In6TeO12 (R-3): theory against experiment

Lattice constant c: expt.: 8.994 Å (powder, cell quoted from ICSD 245526) | calculated: PBEsol 9.042 Å; r2SCAN 9.033 Å
Lattice constant a: expt.: 9.441 Å (powder, cell quoted from ICSD 245526) | calculated: r2SCAN 9.489 Å; PBEsol 9.485 Å